DFT results

When MnAuO2 (space group C2/m) (fixed AgMnO2 cell) is calculated with MS-PBEl, the largest on-site spin moment is 3.730 μB.
We ran r2SCAN+SOC on AuK2Br4 (space group P4/mmm) and found that its ΔH_f is -1.32 eV/atom.
When ordered Zr0.5Ti1.5N (space group Imma) (at p = 8 GPa) is calculated with r2SCAN+D3(BJ), the theoretical band gap is 0.00 eV.
When Al2CaTe4 (space group I422) is calculated with BEEF-vdW, the hole effective mass m_h* harmonically averaged over directions is 0.535 m_0, the isotropic shear modulus μ (Hill approximation) is 10.33 GPa, the Hill Young's modulus E_H is 27.30 GPa, the C11 is 28.66 GPa and the C12 is 25.82 GPa.
We ran r2SCAN+D3(BJ) on GaV3O8 (space group Cm) and found that its largest on-site spin moment is 0.769 μB.
When GaCaSi (space group Imma) is calculated with PBEsol, the mean atomic volume is 18.7 Å3/atom.
When PbSe2 (space group I4/mcm) is calculated with LAK, the theoretical band gap is 0.40 eV.
When Pd3Pt5 (space group Amm2) is calculated with PBEsol, the mean atomic volume is 14.9 Å3/atom.
We ran r2SCAN on In3BiTa4O16 (space group P1) (remark: doubtful: the cell and its end members may not have kept one structure) and found that its BiTaO4–InTaO4 mixing energy (P-1 endmembers as reference) is 17.51 meV/atom.
We ran PBEsol on Ni2YSi2 (space group I4/mmm) and found that its mean atomic volume is 14.6 Å3/atom. As measured, it has a volume of 14.97 Å³/atom (diffraction).
We ran HISS on hexagonal WN (space group P-6m2) and found that its mean atomic volume is 9.9 Å3/atom. Measurements on WN (P-6m2) find a volume of 10.23 Å³/atom (diffraction).
We ran LDA on Zr4N (space group Pm-3m) (remark: doubtful: it includes the strain energy of another functional's geometry) and found that its ΔH_f is -0.97 eV/atom.
When Ba2CaSrNb2O9 (space group P-3m1) is calculated with AM05, the mean atomic volume is 15.5 Å3/atom.
When MgPb2N6C6O6 (space group R-3) (fixed Ba2MgN6C6O6 cell) is calculated with HSE06, the mean distance to the closest neighbouring atom is 1.479 angstrom and the Pb-site bond length averaged over the 9 nearest neighbours is 2.853 angstrom.
We ran PBEsol on PbCa4Te5 (space group I4/mmm) (under +5.4% shear between [100] and [001]) and found that its E_strain is 4.669 meV/atom and its shearing stress (τ) is 0.874 GPa.
We ran LDA on GaZnTiZr (space group I-4m2) and found that its density of states within about 0.2 eV of the Fermi energy is 0.762 states/eV per atom and its Fermi velocity averaged over the Fermi surface is 3.334 10⁵ m/s.
We ran r2SCAN+D3(BJ) on SbSeS (space group Cm) and found that its ΔH_f is -0.27 eV/atom.
When Ca3SnSe4 (space group P4/mmm) (at 1 GPa) is calculated with HISS, the mean atomic volume is 26.1 Å3/atom.
We ran OFR2 on Pt5ZrAs (space group P4/mmm) and found that its density of states within about 0.2 eV of the Fermi energy is 0.390 states/eV per atom.
When In2Au (space group Fm-3m) (+1% biaxial (110) strain at constant perpendicular cell length) is calculated with LDA (remark: without LO-TO splitting), the highest-frequency Γ mode without LO–TO splitting is 133 cm-1.
When NiWTi2 (space group P4/mmm) is calculated with HSE06, the density of states within about 0.2 eV of the Fermi energy is 0.620 states/eV per atom and the Fermi velocity averaged over the Fermi surface is 4.741 10⁵ m/s.
We ran SG4 on In3GaP2Sb2 (space group Cm) (at 3 GPa) and found that its lowest zone-center optical phonon frequency (negative if imaginary) is 19.45 cm-1.
When AlCa (space group Cmcm) is calculated with PET-MAD-S 1.6 (machine-learned potential), the mean atomic volume is 27.3 Å3/atom.
We ran Tersoff (force field) on ordered Ge0.25Si0.75 (space group P-4m2) (under +4.5% shear between [100] and [001]) and found that its E_strain is 8.995 meV/atom and its shearing stress (τ) is 3.094 GPa.